{"formula": "LiGeH3O3", "sg": "Pna21", "xc": "PBE+D3(BJ)", "mass density [g cm⁻³]": 2.702, "average nearest-neighbor distance ⟨d_NN⟩ [Å]": 1.410, "lattice parameter a [Å]": 10.75, "unit-cell parameter b [Å]": 5.884, "c lattice constant [Å]": 5.077, "mean distance between the Ge site and its first-shell neighbors [Å]": 1.521}
{"formula": "C15 TiCo2", "sg": "Fd-3m", "xc": "PBEsol", "mass density [g cm⁻³]": 7.824, "average nearest-neighbor distance ⟨d_NN⟩ [Å]": 2.450, "lattice parameter a [Å]": 6.553, "mean bond length between the Ti site and its 16 nearest neighbours [Å]": 2.747, "observed": "a = 6.704 Å (MgCu2 type (C15), Ti-rich side, X-ray diffraction)"}
{"formula": "ScBi3O6", "sg": "R3", "xc": "PBE", "mass density [g cm⁻³]": 8.120, "average nearest-neighbor distance ⟨d_NN⟩ [Å]": 2.209, "lattice parameter a [Å]": 6.012, "c lattice constant [Å]": 15.05, "mean bond length between the Bi site and its 6 nearest neighbours [Å]": 2.413}
{"formula": "MgZnO2", "sg": "Imma", "xc": "r²SCAN", "mass density [g cm⁻³]": 5.307, "average nearest-neighbor distance ⟨d_NN⟩ [Å]": 2.108, "lattice parameter a [Å]": 5.998, "unit-cell parameter b [Å]": 8.480, "c lattice constant [Å]": 5.988}
{"formula": "TiZr2Si", "sg": "R-3m", "xc": "PBE", "remark": "not the ground state", "mass density [g cm⁻³]": 5.740, "average nearest-neighbor distance ⟨d_NN⟩ [Å]": 2.892, "lattice parameter a [Å]": 4.727, "c lattice constant [Å]": 11.59, "mean bond length between the Si site and its 8 nearest neighbours [Å]": 2.896}
{"formula": "RuMoN2", "sg": "P-3m1", "xc": "PBEsol", "mass density [g cm⁻³]": 9.653, "average nearest-neighbor distance ⟨d_NN⟩ [Å]": 2.143, "lattice parameter a [Å]": 2.859, "c lattice constant [Å]": 5.468, "mean bond length between the Ru site and its 6 nearest neighbours [Å]": 2.143}
{"formula": "Sn2GePb", "sg": "I212121", "xc": "PBEsol", "mass density [g cm⁻³]": 6.507, "average nearest-neighbor distance ⟨d_NN⟩ [Å]": 2.733, "lattice parameter a [Å]": 6.407, "unit-cell parameter b [Å]": 6.408, "c lattice constant [Å]": 12.86, "mean bond length between the Pb site and its 4 nearest neighbours [Å]": 2.814}
{"formula": "In2GeS", "sg": "R3m", "xc": "LDA", "mass density [g cm⁻³]": 5.149, "average nearest-neighbor distance ⟨d_NN⟩ [Å]": 2.570, "lattice parameter a [Å]": 4.301, "c lattice constant [Å]": 20.19, "mean bond length between the Ge site and its 4 nearest neighbours [Å]": 2.551}
{"formula": "Li2PbSiO4", "sg": "P3121", "xc": "PBEsol", "mass density [g cm⁻³]": 5.612, "average nearest-neighbor distance ⟨d_NN⟩ [Å]": 1.847, "lattice parameter a [Å]": 5.060, "c lattice constant [Å]": 12.54, "mean bond length between the Pb site and its 10 nearest neighbours [Å]": 2.679}
{"formula": "K2Be2AsP", "sg": "P-6m2", "xc": "PBEsol", "mass density [g cm⁻³]": 2.622, "average nearest-neighbor distance ⟨d_NN⟩ [Å]": 2.578, "lattice parameter a [Å]": 3.797, "c lattice constant [Å]": 10.26, "mean bond length between the P site and its 3 nearest neighbours [Å]": 2.192}
{"formula": "PbHg5SeTe5", "sg": "P3m1", "xc": "PBE", "mass density [g cm⁻³]": 7.096, "average nearest-neighbor distance ⟨d_NN⟩ [Å]": 2.868, "lattice parameter a [Å]": 4.661, "c lattice constant [Å]": 23.97, "mean bond length between the Hg site and its 4 nearest neighbours [Å]": 2.857}
{"formula": "rocksalt tin selenide", "sg": "Fm-3m", "xc": "PBEsol", "mass density [g cm⁻³]": 6.259, "average nearest-neighbor distance ⟨d_NN⟩ [Å]": 2.971, "lattice parameter a [Å]": 5.942, "mean bond length between the Sn site and its 6 nearest neighbours [Å]": 2.971, "observed": "a = 6.02 Å (halite, 298 K); SnSe (Pnma): density = 6.179 g/cm³"}
{"formula": "Nb2SSe3", "sg": "P-6m2", "xc": "PBE+D3(BJ)", "mass density [g cm⁻³]": 6.114, "average nearest-neighbor distance ⟨d_NN⟩ [Å]": 2.551, "lattice parameter a [Å]": 3.395, "c lattice constant [Å]": 24.74, "mean bond length between the Nb site and its 6 nearest neighbours [Å]": 2.563}
{"formula": "In2NP", "sg": "R3m", "xc": "PBEsol", "mass density [g cm⁻³]": 5.681, "average nearest-neighbor distance ⟨d_NN⟩ [Å]": 2.263, "lattice parameter a [Å]": 3.813, "c lattice constant [Å]": 19.13, "mean distance between the In site and its first-shell neighbors [Å]": 2.248}
{"formula": "Al2B4N5As", "sg": "Amm2", "xc": "rev-vdW-DF2", "mass density [g cm⁻³]": 3.001, "average nearest-neighbor distance ⟨d_NN⟩ [Å]": 1.568, "lattice parameter a [Å]": 6.334, "unit-cell parameter b [Å]": 2.654, "c lattice constant [Å]": 15.94, "mean distance between the As site and its first-shell neighbors [Å]": 1.882}
{"formula": "Ni3Cu", "sg": "P-6m2", "xc": "PBEsol", "mass density [g cm⁻³]": 9.369, "average nearest-neighbor distance ⟨d_NN⟩ [Å]": 2.451, "lattice parameter a [Å]": 2.457, "c lattice constant [Å]": 8.122, "mean bond length between the Ni site and its 12 nearest neighbours [Å]": 2.462}
{"formula": "CoNiSiS4", "sg": "Cm", "xc": "PBEsol", "mass density [g cm⁻³]": 4.202, "average nearest-neighbor distance ⟨d_NN⟩ [Å]": 2.196, "lattice parameter a [Å]": 11.60, "unit-cell parameter b [Å]": 3.313, "c lattice constant [Å]": 5.769, "cell angle beta (conventional cell) [°]": 102.4}
{"formula": "LiAu2PbSn2", "sg": "R3m", "xc": "PBEsol", "mass density [g cm⁻³]": 9.917, "average nearest-neighbor distance ⟨d_NN⟩ [Å]": 2.758, "lattice parameter a [Å]": 4.576, "c lattice constant [Å]": 23.41, "mean bond length between the Li site and its 4 nearest neighbours [Å]": 2.790}
{"formula": "β-mercury sulfide", "xc": "r²SCAN", "mass density [g cm⁻³]": 7.333, "lattice parameter a [Å]": 5.951, "mean bond length between the Hg site and its 4 nearest neighbours [Å]": 2.577, "observed": "density = 7.712 g/cm³ (sphalerite, 298 K, X-ray density), a = 5.841 Å (zincblende, 298 K)"}
{"formula": "Sr2ZrSnO6", "sg": "I4/m", "xc": "PBEsol", "mass density [g cm⁻³]": 5.934, "average nearest-neighbor distance ⟨d_NN⟩ [Å]": 2.167, "lattice parameter a [Å]": 5.713, "c lattice constant [Å]": 8.251, "minimum pair distance r_min around Sn sites [Å]": 2.057}
{"formula": "MnFePd6", "sg": "P4/mmm", "xc": "PBE", "mass density [g cm⁻³]": 10.47, "average nearest-neighbor distance ⟨d_NN⟩ [Å]": 2.743, "lattice parameter a [Å]": 3.900, "c lattice constant [Å]": 7.817, "mean bond length between the Pd site and its 12 nearest neighbours [Å]": 2.760}
{"formula": "Hf3N4", "sg": "I-43d", "xc": "PBEsol", "mass density [g cm⁻³]": 9.186, "average nearest-neighbor distance ⟨d_NN⟩ [Å]": 2.050, "lattice parameter a [Å]": 7.534, "mean bond length between the Hf site and its 4 nearest neighbours [Å]": 2.050, "observed": "Hf3N4 (cubic (c-Hf3N4), I-43d): density = 13.06 g/cm³"}
{"formula": "Nb2Mo2CP3", "sg": "P3m1", "xc": "PBEsol", "mass density [g cm⁻³]": 7.313, "average nearest-neighbor distance ⟨d_NN⟩ [Å]": 2.377, "lattice parameter a [Å]": 3.142, "c lattice constant [Å]": 12.82, "mean bond length between the P site and its 6 nearest neighbours [Å]": 2.469}
{"formula": "HgZnS2", "sg": "P-3m1", "xc": "rev-vdW-DF2", "mass density [g cm⁻³]": 5.947, "average nearest-neighbor distance ⟨d_NN⟩ [Å]": 2.440, "lattice parameter a [Å]": 4.162, "c lattice constant [Å]": 12.29, "mean bond length between the S site and its 4 nearest neighbours [Å]": 2.536}
{"formula": "Ag6BiSbO8", "sg": "P2", "xc": "PBEsol", "mass density [g cm⁻³]": 8.165, "average nearest-neighbor distance ⟨d_NN⟩ [Å]": 2.132, "lattice parameter a [Å]": 5.582, "unit-cell parameter b [Å]": 7.161, "c lattice constant [Å]": 5.746, "cell angle beta (conventional cell) [°]": 101.7}
{"formula": "Zr2N", "sg": "P42/mnm", "xc": "PBE", "mass density [g cm⁻³]": 6.710, "average nearest-neighbor distance ⟨d_NN⟩ [Å]": 2.272, "lattice parameter a [Å]": 5.423, "c lattice constant [Å]": 3.306, "mean bond length between the Zr site and its 3 nearest neighbours [Å]": 2.274}
{"formula": "TiRh", "sg": "P-6m2", "xc": "PBEsol", "mass density [g cm⁻³]": 8.584, "average nearest-neighbor distance ⟨d_NN⟩ [Å]": 2.642, "mean bond length between the Rh site and its 12 nearest neighbours [Å]": 2.749, "observed": "TiRh (phase not stated): density = 8.31 g/cm³"}
{"formula": "TiPtAl2", "sg": "Fm-3m", "case": "-0.5% uniaxial strain along [110]", "xc": "PBE", "mass density [g cm⁻³]": 8.120, "average nearest-neighbor distance ⟨d_NN⟩ [Å]": 2.697, "smallest first-neighbour distance of aluminum [Å]": 2.696, "d_max from Al to its first coordination shell [Å]": 2.708, "mean strain normal to the load axis [%]": 0.167}
{"formula": "Cd5S3Se2", "sg": "R3m", "xc": "PBEsol", "mass density [g cm⁻³]": 5.208, "average nearest-neighbor distance ⟨d_NN⟩ [Å]": 2.543, "lattice parameter a [Å]": 4.188, "c lattice constant [Å]": 51.39, "mean bond length between the Cd site and its 4 nearest neighbours [Å]": 2.567}
{"formula": "SiZr3O8", "sg": "R-3m", "xc": "PBEsol", "mass density [g cm⁻³]": 5.876, "average nearest-neighbor distance ⟨d_NN⟩ [Å]": 2.043, "lattice parameter a [Å]": 3.565, "c lattice constant [Å]": 33.09, "mean bond length between the Si site and its 8 nearest neighbours [Å]": 2.021}
{"formula": "HBr (hydrogen bromide)", "sg": "I4mm", "xc": "r2SCAN+D3(BJ)", "mass density [g cm⁻³]": 2.851, "average nearest-neighbor distance ⟨d_NN⟩ [Å]": 1.426, "c lattice constant [Å]": 5.535, "minimum pair distance r_min around H sites [Å]": 1.426, "observed": "HBr (cubic, Fm-3m): density = 2.78 g/cm³ (100 K)"}
{"formula": "FeCl2 (ferrous chloride)", "sg": "R-3m", "xc": "rev-vdW-DF2", "mass density [g cm⁻³]": 3.440, "average nearest-neighbor distance ⟨d_NN⟩ [Å]": 2.450, "lattice parameter a [Å]": 3.472, "c lattice constant [Å]": 17.58, "mean bond length between the Fe site and its 6 nearest neighbours [Å]": 2.450, "observed": "density = 3.16 g/cm³ (CdCl2 type, artificial material), a = 3.6 Å"}